r²SCAN gives the (001) surface of MgO (space group Fm-3m) (8.3 Å film) an ionization energy of 5.45 eV. In experiments on MgO (Fm-3m), the ionisation energy is 6.7 eV (MIES).
GGA-PBE predicts that the (100) face of chalcostibite CuSbS2 (9.0 Å slab) has an ionization energy of 5.08 eV. As measured, CuSbS2 (Pnma) has an ionisation energy of 4.98 eV (XPS).
GGA-PBEsol predicts that the (001) face of cotunnite-type ZrO2 (6.5 Å slab) has an ionization energy of 6.68 eV.
GGA-PBE gives the (0001) face of rhombohedral CdSnO3 (10.0 Å slab) an ionization energy of 6.40 eV.
LAK gives the (100) face of MgPbO2 (space group #129) (8.0 Å slab) an ionization energy of 5.04 eV.
GGA-PBEsol gives a two-dimensional (2D) nanosheet of Sb3GaSe3STe2 (remark: doubtful) an ionization energy of 4.91 eV.
GGA-PBEsol predicts that the (010) face of Sn3Te2 (space group #11) (6.0 Å slab) has an ionization energy of 4.34 eV.
PBEsol+D3 predicts that a sheet of BiSb5Se3Te6 (space group Cm) (1 layer) has an ionization energy of 5.00 eV.
LDA gives a sheet of Bi2Sb2STeSe4 (space group Pm) (2 layers) (remark: doubtful) an ionization energy of 5.73 eV.
HSEsol gives the (110) face of rock-salt NaI (4.5 Å slab) an ionization energy of 6.55 eV. Experimentally, NaI (Fm-3m) has an ionisation energy of 7.3 eV (photoemission threshold).
GGA-PBE predicts that the (11-20) face of ordered Ga0.5Al0.5N (space group #156) (7.9 Å slab) (remark: doubtful: the cell isn't fully relaxed) has an ionization energy of 5.68 eV.
GGA-PBEsol gives the (001) face of monoclinic ZnWO4 (10.0 Å slab) an ionization energy of 7.80 eV.
LDA gives the (11-20) face of Ca2Y2CAs2 (space group #187) (4.2 Å slab) an ionization energy of 3.18 eV.
optB86b-vdW predicts that the (11-20) surface of CaBaS2 (space group R-3m) (8.5 Å film) has an ionization energy of 4.28 eV.
BLYP predicts that the (010) face of demicheleite-(I) (BiSI) (4.2 Å slab) has an ionization energy of 5.90 eV. In the lab, BiSI (Pnma) shows an ionisation energy of 6.1 eV (approximate, BiOI contamination on sample surface).
HSE06@PBE predicts that the (11-20) face of ordered Ga0.75Al0.25N (space group #156) (8.0 Å slab) has an ionization energy of 6.61 eV.
PBE+D3(BJ) predicts that the (110) face of GaP (3.8 Å slab) has an ionization energy of 5.58 eV. Experiment gives it an ionisation energy of 5.95 eV ((110) face).
GGA-PBE predicts that the (11-20) face of SrIn2P2 (space group #194) (8.2 Å slab) has an ionization energy of 3.32 eV.
HSE03 predicts that the (010) surface of Ge2STe (space group Cm) (4.0 Å film) has an ionization energy of 5.32 eV.
PW91 gives the (010) surface of SnSi7 (space group Cmm2) (19.0 Å film, hydrogen-capped) an ionization energy of 4.32 eV.
LDA predicts that a two-dimensional (2D) nanosheet of ordered In0.75Ga0.25Se (space group #8) (2L) (remark: doubtful) has an ionization energy of 5.73 eV.
GGA-PBE predicts that a two-dimensional (2D) nanosheet of HfSn3Se8 has an ionization energy of 5.96 eV.
GGA-PBE gives the (100) surface of monoclinic Y2O3 (space group C2/m) (4.5 Å film) an ionization energy of 4.81 eV.
HSE06@PBE gives a two-dimensional (2D) nanosheet of YSbI6 (space group #146) (2L) an ionization energy of 6.61 eV.